According to PBEsol+DMFT, Hf3S7SeV (P3m1) has a maximum dynamically screened moment of a d shell in the paramagnetic state of 1.084 Bohr magnetons, a highest instantaneous on-site magnetic moment of the d electrons of 1.946 Bohr magnetons and a quasiparticle mass renormalisation of 2.039.
At the rVV10 level, Cl12NiTa2 (P-1) (-1.2% uniaxial strain along [100]) shows a total magnetic moment per atom of 0.13 μ_B/atom.
According to rev-vdW-DF2, S5Te3V3Zr (P3m1) has a ΔH_f of -0.82 eV per atom.
At the SevenNet-0 (machine-learned potential) level, B2CoFe2 (Immm) shows an atomic volume of 8.7 Å³/atom.
At the DFT-PBEsol level, AlMoV2 (P4_2/mmc) (-1.5% uniaxial strain along [110]) shows an atomic volume of 13.9 Å³/atom.
According to DFT (r2SCAN), Cu5Ta (C2/m) has a mean distance d_avg of the 12 nearest atoms from the Cu site of 2.611 Å.
According to DFT (LDA), ordered ZnS0.25Se0.75 (Pmm2) has a calculated smallest direct gap of 1.166 eV.
At the DFT (LDA) level, BaPb6 (Cmcm) shows a density of states within about 0.4 eV of the Fermi energy of 0.472 states/eV per atom.
At the SevenNet-0 (machine-learned potential) level, Co4NiRh3 (Pmm2) shows a compression modulus of 202 GPa.
According to hybrid DFT (HSE06), FeInMn6O2 (Fm-3m) (-1.2% biaxial strain in the (001) plane) has a total magnetic moment per atom of 2.70 μ_B/atom.
According to rVV10, C4H12Br6O4Ta2 (P-1) (-4.5% biaxial strain in the (001) plane) has an atomic volume of 13.7 Å³/atom. As measured, unstrained C4H12Br6O4Ta2 (P-1) has a volume of 14.38 Å³/atom (100 K, diffraction).
According to DFT (r2SCAN), barium magnesium tantalate (Ba3MgTa2O9) (P-3m1) has a ΔH_f of -3.31 eV per atom.
At the DFT (r2SCAN) level, As2B2In5P5 (Imm2) (remark: doubtful: the gap is so narrow that the bands may be crossed or inverted) shows a calculated smallest direct gap of 0.073 eV.
At the hybrid DFT (HSE06) level, O5Rb4W (I4) (on the lattice of Cs4WO5) shows an average nearest-neighbor distance of 2.224 Å and a mean distance d_avg of the 5 nearest atoms from the Rb site of 2.999 Å.
According to DFT (r2SCAN), SeSiZn (P3m1) (on the lattice of ZnGeSe) has a density of states within about 0.2 eV of the Fermi energy of 0.313 states/eV per atom and an average band velocity magnitude at E_F of 8.042 10⁵ m/s.
At the hybrid DFT (HSE06) level, r-BN (R3m) shows an electron effective mass of 0.48 m_e.
According to DFT (r2SCAN), Ge4Ti2Y (Immm) has an atomic volume of 18.5 Å³/atom.
According to PET-OMat-S (machine-learned potential), chalcopyrite silver aluminum telluride has a ΔH_f of -0.37 eV per atom.
At the DFT-PBEsol level, BF2KO3Zn2 (R32) (remark: doubtful) shows a c of 20.61 Å.
At the WC level, CoMoPt2 (P4/mmm) shows a total magnetic moment per atom of 0.25 μ_B/atom.
According to DFT-PBEsol, BaBi2Zn2 (P-3m1) has a lowest optical-branch frequency at the BZ center (negative for an imaginary mode) of 23.15 1/cm.
At the DFT (r2SCAN) level, Ca2O10Sb2U (C2/m) (remark: doubtful) shows a hole eff. mass (directional harmonic avg.) of 2.182 m_e.
At the DFT-PBEsol level, Co2PdPt (Pmmm) (remark: without LO-TO splitting) shows a highest optical phonon frequency at Γ of 232 1/cm.
According to PET-OMAD-S (machine-learned potential), GaZn2Zr (I4/mmm) has an atomic volume of 16.5 Å³/atom.